DFT results

With PBE, we obtain for TiVO₄ (Imm2) an atomic volume of 11.4 A^3/atom.

With MACE-MPA-0+D3(BJ) (machine-learned potential), we obtain for NaMnO2 (P-1) (-2% biaxial strain in the (001) plane) an atomic volume of 10.8 A^3/atom. Experiment gives unstrained NaMnO2 (C2/m) a volume of 10.70 Å³/atom (diffraction).

Calculations on Sn₂GeSi (P-4m2) (pressure: 1.5 GPa) with LDA yield an atomic volume of 25.9 A^3/atom.

With PET-MAD-S 1.6 (machine-learned potential), we obtain for Mg₃S₂Se (P3m1) an atomic volume of 23.9 A^3/atom.

With rVV10, we obtain for MoPtS₃Se (Pm) an atomic volume of 20.0 A^3/atom.

Calculations on trigonal tellurium (-1.6% uniaxial deformation along [1-100]) with SevenNet-l3i5 (machine-learned potential) yield an atomic volume of 35.3 A^3/atom. Experimentally, unstrained Te (P3121) has a volume of 33.99 Å³/atom (diffraction).

With PBEsol, we obtain for HfTiN₂ (C2) an atomic volume of 10.4 A^3/atom.

With PBE, we obtain for rock-salt lithium chloride an atomic volume of 17.3 A^3/atom. In the lab, LiCl (Fm-3m) shows a volume of 17.00 Å³/atom (diffraction).

With PBE, we obtain for SnGeSb₂Te₅ (Cm) (+1% uniaxial deformation along [001]) an atomic volume of 33.5 A^3/atom.

With PBE, we obtain for Sr3VP3 (Cmce) an atomic volume of 26.7 A^3/atom.

With MACE-MPA-0 (machine-learned potential), we obtain for In₃O₄I (P4/mmm) an atomic volume of 16.8 A^3/atom.

With PBE, we obtain for β-quartz GeO2 (P6222) (at 6 GPa) an atomic volume of 15.7 A^3/atom. In the lab, GeO2 (P42/mnm) at ambient pressure shows a volume of 9.21 Å³/atom (diffraction).

Calculations on Ta2NbSi6 (C222) with CHGNet 0.3.0 (machine-learned potential) yield an atomic volume of 14.7 A^3/atom.

Calculations on Mo6PtAl (P-4m2) (-3% uniaxial strain along [100]) with PBEsol yield an atomic volume of 14.9 A^3/atom.

With PET-MAD-S 1.6 (machine-learned potential), we obtain for Ga3Al (I4/mmm) (at 8 GPa) an atomic volume of 15.2 A^3/atom.

With PBE+D3(BJ), we obtain for MgCuPCl (R3m) an atomic volume of 18.8 A^3/atom.